Within r2SCAN+rVV10, ordered CdTe₀.₈₇₅Se₀.₁₂₅ (space group F-43m, #216) is found to have a formation energy from the elements of -0.5 eV atom⁻¹. Within AMSET without the carriers' screening of phonons (r2SCAN's bands fitted to HSE06's, with spin-orbit coupling), Se₅S (space group P2/c, #13) (temperature: 600, bands: hse06, carriers: holes, doping: 19) is found to have an AMSET hole drift mobility at T = 600 K of 42 cm² V⁻¹ s⁻¹, a hole drift mobility along the second-best axis at T = 600 K from AMSET of 44 cm² V⁻¹ s⁻¹, a relative contribution of polar optical phonons to hole scattering in the pure crystal at 600 K of 50 %, a 1/τ_POP (holes, pure crystal, 600 K) of 19.0 per ps, a hole mobility at p = 10¹⁹ cm⁻³ and 600 K (AMSET) of 19 cm² V⁻¹ s⁻¹ and an AMSET electrical conductivity at 600 K for a hole concentration of 10¹⁹ cm⁻³ of 30 S/cm. Within r²SCAN, YScB2N4 (space group R-3m) is found to have a D_calc of 3.39 g/cc, a decomposition energy ΔE_d (compound minus competing phases) of 178 meV atom⁻¹ and a cohesive energy (E_coh) of 6.50 eV atom⁻¹. Within r²SCAN, FeB-type TiSi (space group Pnma) is found to have a net magnetization of 0.0 μ_B/atom. Within r²SCAN, Li2Pt3Ga (space group P-3m1) is found to have a formation energy from the elements of -0.7 eV atom⁻¹. Sc₃Re₂Ge₃ (space group P6₃/mcm, #193) was studied in r²SCAN, where its frequency increase Δω of the highest Raman mode on a linear contraction of 1% equals 15.1 cm-1. InSbS₃ (space group Pnma, #62) was studied in r2SCAN+rVV10, where its formation energy from the elements equals -0.5 eV atom⁻¹. Within HSE06, TiP₂O₇ (space group Pba2, #32) is found to have a computed electronic band gap of 5.4 eV. Within HSE06, Ac3Cu3Bi4 (space group I-43d) is found to have a computed electronic band gap of 0.7 eV. Within r²SCAN, Sc₃SiN₂ (space group P6₃/mmc, #194) is found to have a D_calc of 3.83 g/cc, a decomposition energy ΔE_d (compound minus competing phases) of 98 meV atom⁻¹, a cohesive energy (E_coh) of 6.03 eV atom⁻¹ and a total DOS at the Fermi energy of 0.18 per eV per atom. Within r²SCAN, MoRe (space group Pm-3m) is found to have a compression modulus of 327 GPa. Within r²SCAN, ordered IrGa₀.₇₅Al₀.₂₅(110) surface (space group P4/mmm, #123) is found to have an electron work function of 5.1 eV. Within r2SCAN+rVV10, ordered Zr₀.₅Ti₀.₅N (space group R-3m, #166) is found to have an energy width of the hyperbolic regime of 0.00 eV, a chroma in the L*a*b* color space of 31, a lightness in CIE L*a*b* colour space of 91, an a* of -5, a yellowness (b*) of 31 and a smallest eigenvalue of the plasma frequency tensor of 7.45 eV. Within r2SCAN+rVV10, BaLaSn₂O₆ (space group R32, #155) is found to have a width of the transparency window above the lowest plasmon of 3.19 eV, an energy width of the hyperbolic regime of 0.00 eV, a chroma in the L*a*b* color space of 18, a lightness in CIE L*a*b* colour space of 23, an a* of -3 and a yellowness (b*) of -17. K₂YHf₂O₂N₃ (space group R-3m, #166) was studied in r²SCAN, where its formation energy from the elements equals -2.1 eV atom⁻¹. Within r2SCAN+rVV10, InSnGeAs(11-20) surface (space group R3m, #160) is found to have a surface formation energy of 0.8 J/m2. Within r2SCAN with independent particles and HSE06's gap, at 589 nm, Tl₄CdNb₂O₈ (space group C2, #5) is found to have a refractive-index anisotropy Δn at 589 nm (when below the direct energy gap) of 0.142 and a sub-direct-gap refractive index n(589 nm) of 2.16. Within HSE06, KHf₂SbS₆ (space group P-31m, #162) is found to have a computed electronic band gap of 2.4 eV. Within HSE06, BeGaAsTe (space group P3m1, #156) is found to have a HSE06 minimum same-k energy spacing from the lowest conduction band to the next near the conduction band minimum (up to 5 eV) of 2.25 eV. Within r2SCAN, harmonic, RuOs₂Al₂Ge₃ (space group P-4n2, #118) is found to have a lowest optical phonon frequency ω_opt(Γ) in r2SCAN (< 0 if imaginary) of 15 cm-1, a highest q = 0 phonon frequency from the analytic part of the r2SCAN dynamical matrix of 459 cm-1, a DFT (r2SCAN) frequency of the lowest-lying period-doubling lattice mode (imaginary taken as negative) of 32 cm-1, a frequency of the leading phonon instability in r²SCAN (negative, 0 if no mode is unstable) of 0 cm-1, a max. phonon freq. (r2SCAN) of 459 cm-1 and a ⟨ω_ph⟩ (r2SCAN) of 213 cm-1. Within r2SCAN+U, NaNi₂O₄ (space group Pmmn, #59) is found to have a r2SCAN+U BTE phonon MFP at 50% thermal conductivity accumulation at 300 K of 13.4 nm and a Γ_4ph/Γ_total of heat-carrying phonons at 300 K (r2SCAN+U, BTE) of 11.2 %. SrLaNbVO₆ (space group P2₁, #4) was studied in r²SCAN, where its net magnetization equals 0.0 μ_B/atom. SrCdSn₂O₆ (space group R3, #146) was studied in HSE06, where its formation energy from the elements equals -1.8 eV atom⁻¹. B1 AlN was studied in HSE06, where its computed minimum vertical gap between the valence and conduction bands equals 7.35 eV, its D_calc equals 4.16 g/cc and its decomposition energy ΔE_d (compound minus competing phases) equals 145 meV atom⁻¹. Experimentally, AlN (F-43m) has a smallest direct gap of 5.93 eV (film, spectroscopic ellipsometry). Experimentally, AlN (P63mc) has a density of 3.25 g/cm³ (ceramic). Within r²SCAN, BaSr₃Cu₂O₆ (space group Pmm2, #25) is found to have a max. atomic moment of 0.45 μ_B, a magnetisation μ_0M of 0.00 T and an energy change from FM to the most stable non-FM ordering of -68 meV per magnetic atom. ThNiPb (space group P63mc) was studied in r²SCAN, where its D_calc equals 11.44 g/cc, its decomposition energy ΔE_d (compound minus competing phases) equals 49 meV atom⁻¹ and its cohesive energy (E_coh) equals 4.99 eV atom⁻¹. FeCoNi₂ (space group Pmmn, #59) was studied in r²SCAN, where its max. atomic moment equals 2.97 μ_B, its magnetisation μ_0M equals 1.56 T, its magnitude of the spin polarisation P at the Fermi energy equals 41 % and its energy change from FM to the most stable non-FM ordering equals 86 meV per magnetic atom. Sr₂YbMgSi₂O₈ (space group P2₁/c, #14) was studied in r²SCAN, where its compression modulus equals 110 GPa. Within the Boltzmann equation for a metal (r2SCAN, scaled by Ziman's formula, with PBEsol's spin-orbit correction), fcc Ir (space group Fm-3m, #225) is found to have a ρ_ph(77 K) from Ziman's formula (r2SCAN, with any SOC correction) of 0.80 μΩ cm. Ho₅Si₃C (space group P6₃/mcm, #193) was studied in r2SCAN, for the best-conducting or the mean polarisation (remark: above a zero of ε1 at 0.77 eV that is too damped to count), where its energy of the lowest-lying plasmon mode for the most conducting or the mean polarization equals 15.15 eV. PrN (space group R3m, #160) was studied in optB86b-vdW, where its formation energy from the elements equals -1.5 eV atom⁻¹. Experiment gives PrN (Fm-3m) a formation enthalpy of -321.3 kJ/mol (powder, 298 K, oxide melt solution calorimetry). Within r2SCAN+rVV10, Bi4O4I3Cl (space group Amm2) is found to have a compression modulus of 34 GPa.